With TPSS, we obtain for monoclinic ScVO₄ (scandium vanadate) (#13) a calculated smallest valence-to-conduction band gap at the same k-point of 2.092 eV. In the lab, ScVO4 (I41/amd) shows an optical gap of 3.49 eV (77 K, lowest band of the luminescence excitation spectrum). With DFT (PBEsol), we obtain for orthorhombic Al₄Rh₃Cu (#47) a ΔHf of -0.86 eV per atom. Calculations on Sn2PtS4Se2 (C2/m) (+1% biaxial strain in the (100) plane, other dimensions held) with HSE06+D3(BJ) yield a calculated smallest valence-to-conduction band gap at the same k-point of 1.922 eV. Calculations on Mo3TeS2Se3 (Cm) with rVV10 yield a bulk elastic modulus of 49 GPa. Calculations on Ca2Li2HfSe5 (C2/m) with MACE-MPA-0+D3(BJ) (machine-learned potential) yield a ΔHf of -1.63 eV per atom. Calculations on Fe7Al2 (P-3m1) (+3.6% biaxial strain in the (0001) plane) with EAM (force field) (remark: without LO-TO splitting) yield a highest phonon wavenumber at q = 0 (without LO–TO splitting) of 340 cm^-1. Calculations on La2TeSeHF (Imm2) with r2SCAN meta-GGA yield an effective mass of electrons of 0.37 m_e. Calculations on trigonal PtNaRbC₂ (#156) with HSE06 hybrid DFT yield a ΔHf of -0.07 eV per atom. With evGW0@r²SCAN, we obtain for trigonal ZnHg₂PbTe₄ (#156) (remark: doubtful: the step to a band edge, which was taken from another method's bands, may not hold here) a calculated smallest valence-to-conduction band gap at the same k-point of 0.584 eV. With DFT-LDA, we obtain for rhombohedral PtBaF (#166) a calculated band gap of 0.23 eV. Calculations on tetragonal Ga₂AgZr (#123) ((001) biaxial strain, ε = +3%) with HSE06 hybrid DFT (remark: without LO-TO splitting) yield a highest phonon wavenumber at q = 0 (without LO–TO splitting) of 210 cm^-1. Calculations on MnSnAl (P42/mmc) with HSE12s yield a magnetization M of 1.33 Bohr magnetons per atom.